Simulation summary

hexagonal TaSi2, (0001) slab, 13.2 Å film by DFT-LDA -> calculated band gap 0.00 eV [lab value: bulk TaSi2 (P6422): band gap 0 eV (a metal, no gap)]
CoFeB2 (Pmc21, #26), (010) slab, 11.8 Å film by DFT (PBE) -> calculated band gap 0.00 eV
Ta2PdS3Se3, sheet by AM05 -> calculated band gap 0.00 eV
CaF2, (010) film, about 7 Å thick, with Cl for the outermost F by DFT (PBE) -> calculated band gap 5.72 eV
MoCrCN (P3m1, #156), (11-20) slab, 7.0 Å film by r2SCAN meta-GGA (remark: doubtful) -> calculated band gap 0.00 eV
PtZrS4 (Imma, #74) by rev-vdW-DF2 -> calculated band gap 0.43 eV
HfO2 (Pca21), (010) surface, 10.0 Å film by HSE06@PBE -> calculated band gap 5.36 eV [lab value: bulk HfO2 (phase not stated): band gap 5.8 eV]
Bi2SeTe2 (R3m, #160) by HSE06@PBE -> calculated band gap 0.76 eV [lab value: Bi2SeTe2 (R-3m): band gap 0.3 eV]
W3Ta (R-3m, #166) by DFT (PBE) -> calculated band gap 0.00 eV
Ru2SrAs2 (I4/mmm, #139) by r2SCAN meta-GGA -> calculated band gap 0.00 eV [lab value: band gap 0 eV (a metal, no gap)]
GaNaTe2 (I4/mcm, #140), (101) slab, 10.4 Å film by HSE06@PBE -> calculated band gap 1.53 eV
chalcopyrite MgSiAs2, (110) slab, 6.3 Å film by HSEsol -> calculated band gap 0.92 eV [lab value: bulk MgSiAs2 (I-42d): band gap 1.83 eV]
chalcopyrite GaAgS2, (110) slab, 7.9 Å film by AM05 -> calculated band gap 1.98 eV [lab value: bulk GaAgS2 (I-42d): band gap 2.67 eV]
AlGaO3 (R3c), (11-20) surface, 4.9 Å film by DFT-LDA -> calculated band gap 2.13 eV [lab value: AlGaO3 (alloy, R-3c): band gap 6.45 eV (film, XPS energy-loss onset)]
NbTi2N3 (P-3m1, #164), (10-10) slab, 5.2 Å film by DFT (PBEsol) -> calculated band gap 0.00 eV
Hf2RuNi (P4/mmm) by DFT (PBE) -> calculated band gap 0.00 eV
Al2NiRh (P4/mmm, #123), (110) slab, 8.3 Å film by DFT (PBEsol) -> calculated band gap 0.00 eV
YKF4 (R-3m, #166), (11-20) slab, 6.0 Å film by DFT (PBE) -> calculated band gap 6.24 eV
WSSe (P-3m1, #164) by DFT-LDA -> calculated band gap 0.67 eV [lab value: WSSe (P3m1): optical gap 1.9 eV (film, 1 layer, 0 K, photoluminescence)]
SnGe2N4 (P21/m, #11), (010) slab, 8.0 Å film by HSE06@PBE -> calculated band gap 1.26 eV
FeSb (P63/mmc, #194), (10-10) slab, 6.8 Å film by DFT (PBE) -> calculated band gap 0.00 eV
ordered PbTe0.5S0.5 (P4/mmm, #123) by HSE06 hybrid DFT (remark: doubtful: the step to a band edge, which was taken from another method's bands, may not hold here) -> calculated band gap 0.00 eV
3R-MoS2 (R3m, #160), sheet, 2 layers by PBE0@PBE -> calculated band gap 2.43 eV
α-quartz GeO2 (P3121) by TPSS -> calculated band gap 3.40 eV [lab value: band gap 6.6 eV (hexagonal, quartz type)]
ordered Hf0.75Ti0.25O2 (Immm, #71), (010) slab, 10.0 Å film by HSEsol -> calculated band gap 3.73 eV
CaSrPCl (P4/mmm, #123) by HSE06 hybrid DFT -> calculated band gap 0.91 eV
Al2NP (P3m1, #156), (11-20) slab, 7.0 Å film by HSE06 hybrid DFT -> calculated band gap 2.41 eV
MgSnO2 (Aem2, #39), sheet, 3 layers by HSE06@PBE -> calculated band gap 1.92 eV
Mg2Si (Fm-3m) by DFT (PBEsol) (remark: doubtful: the gap is so narrow that the bands may be crossed or inverted) -> calculated band gap 0.11 eV [lab value: band gap 0.77 eV (antifluorite, 0 K, indirect)]
SiO2, (0001) film, about 7 Å thick, with S for the outermost O by HSE06@PBE -> calculated band gap 4.08 eV
ZnO (P42/mnm), (100) surface, 5.5 Å film by DFT (PBEsol) -> calculated band gap 1.37 eV [lab value: bulk ZnO (P63mc): band gap 3.2 eV (bulk)]
NiAgCu2 (P3m1) by DFT-LDA -> calculated band gap 0.00 eV